DFT results

When Ir5Ga3 (Cmmm) is calculated with r2SCAN, the volume is 14.2 Å³ per atom.
When Li2PtAl (F-43m) is calculated with r2SCAN, the volume is 13.7 Å³ per atom. Measurements on it find a volume of 13.47 Å³/atom (diffraction).
We ran LDA on Al4CoPt2Ta (No. 123) and found that its volume is 13.9 Å³ per atom.
We ran PET-OMAD-S (machine-learned potential) on Al3NiPtRh (No. 139) and found that its volume is 13.0 Å³ per atom.
We ran r2SCAN on AlCuF4 (No. 215) (pressurized to 6 GPa) and found that its volume is 12.6 Å³ per atom.
When Al4As4BSb (No. 119) is calculated with SCAN, the volume is 22.1 Å³ per atom.
When ScTlS2 (R-3m) is calculated with PBEsol, the volume is 22.2 Å³ per atom.
When Co2Ge (No. 189) is calculated with HSE06 (remark: doubtful: the cell isn't fully relaxed), the volume is 13.0 Å³ per atom.
We ran MS1 on Sc2SeTl (No. 160) and found that its volume is 22.9 Å³ per atom.
When Co3MnNi2Pd2 (No. 115) is calculated with PBEsol, the volume is 11.9 Å³ per atom.
When ordered RbNaCuSb0.5P0.5 (No. 6) is calculated with PET-MAD-S 1.6+D3(BJ) (machine-learned potential) (remark: doubtful), the volume is 25.5 Å³ per atom.
We ran HSE06+D3 on Br2ClTi (No. 38) and found that its volume is 28.4 Å³ per atom.
We ran PBEsol on NpSi (No. 11) ((100) biaxial strain, ε = +1.5%) (remark: doubtful: this method may have relaxed the cell to another structure than the given one) and found that its volume is 18.9 Å³ per atom. Experiment gives unstrained NpSi (Pnma) a volume of 21.18 Å³/atom (diffraction).
When Pt3Se10SnZr (No. 156) is calculated with GFN1-xTB (tight binding) (remark: doubtful: it relaxed to a cell whose proportions differ from the given one's by over 8%), the volume is 20.0 Å³ per atom.
When Al2MgSe4 (No. 39) is calculated with HSE06, the volume is 25.5 Å³ per atom.
When Te5Tl2 (No. 12) is calculated with PBEsol, the volume is 32.7 Å³ per atom.
We ran HSE06 on Pb5SnS3Te3 (P3m1) (-1.2% uniaxial strain along [0001]) and found that its volume is 29.8 Å³ per atom.
We ran r2SCAN+D3(BJ)-ATM on C13H16Ru (No. 2) (remark: doubtful: the cell isn't fully relaxed) and found that its volume is 8.4 Å³ per atom. Measurements on C13H16Ru (P-1) find a volume of 8.54 Å³/atom (100 K, diffraction).
When AlNOZn (No. 26) is calculated with r2SCAN, the volume is 11.0 Å³ per atom.
We ran PBEsol on LaO3Sc (No. 74) and found that its volume is 13.1 Å³ per atom. As measured, LaO3Sc (Pnma) has a volume of 13.31 Å³/atom (diffraction).
When C5H4N2Se2 (No. 11) ((010) biaxial strain, ε = +2%) is calculated with r2SCAN+D3(BJ), the volume is 12.2 Å³ per atom.
When SiTe (Cm) is calculated with r2SCAN+rVV10, the volume is 30.8 Å³ per atom.
We ran HSE06 on CsNaPo (P4/nmm) and found that its volume is 43.6 Å³ per atom.
When BiSb3As4S4 (Cm) is calculated with r2SCAN+D3(BJ), the volume is 24.8 Å³ per atom.